Computed values

GeTe₂ (germanium ditelluride) (I4̄2d), substitutional B on the Ge site, on 1 of 16 sublattice sites / DFT (LDA) / calculated E_gap (HOMO-LUMO): 0.000 eV
calcium zinc germanide (CaZn₃Ge₂) (C2/m), (1 0 0) face, 7.2 Å thick film / vdW-DF3-opt2 (remark: doubtful: it includes the strain energy of another functional's geometry) / surface energy σ: 0.9 J m-2
VMo₃S₆Se₂ (P6̄m2), neutral H in an interstitial position, 36-atom simulation cell / DFT-r2SCAN / net magnetic moment of the simulation cell (spin only): 2 Bohr magnetons / maximum local spin moment: 0.565 Bohr magnetons
PdAuAl4 (P4/mmm), (101) surface, 10.3 Å film / DFT-r2SCAN / E_vac − EF: 4.1 eV
vanadium niobium oxide (VNb₄O₁₂) (P1), substitutional Hf on the Nb site (site 2 of 4), on 1 of 8 sublattice sites / r2SCAN+D3(BJ)-ATM / substitutional energy: -1.7 eV
SnNi2SeS2 (C2/m) / SevenNet-l3i5 (machine-learned potential) / bulk elastic modulus: 39 GPa
ReFeP (Pnma), (010) surface, 5.6 Å film / DFT (LDA) / net magnetic moment μ: 0.3 Bohr magnetons per atom
cesium copper sulfide (CsCuS₄) (P2₁2₁2₁), substitutional Se on the S site (next to 1 Cu and 1 S), on 1 of 32 sublattice sites / DFT-PBEsol / cell parameter a: 5.173 Å / length of lattice vector b: 8.750 Å / c: 13.55 Å / average nearest-neighbor distance at the 2-coordinate dopant site: 2.314 Å / change in average atomic volume: 0.369 %
HfSe₃ (hafnium triselenide) (P2₁/m), substitutional Bi on the Se site (site 2 of 3), on 1 of 24 sublattice sites / r2SCAN+D3(BJ) (remark: doubtful) / substitutional energy: 1.5 eV
niobium molybdenum lead germanide (Nb₃Mo₃PbGe) (R3) / DFT-HSE06 / DOS near EF (about ±0.4 eV): 0.339 states/eV per atom
fluorite-type nickel disilicide, substitutional Bi on the Ni site, on 1 of 16 sublattice sites / DFT-HSE06 / DOS near EF (about ±0.4 eV): 0.248 states/eV per atom
ordered In₀.₆Al₀.₄P(0 1 0) surface (Cm), 6.1 Å thick film / DFT-HSE06 / calculated band gap: 1.3 eV; vs expt.: In0.6Al0.4P (alloy, P63mc): band gap 2.23 eV (nanostructure, 300 K, photoluminescence)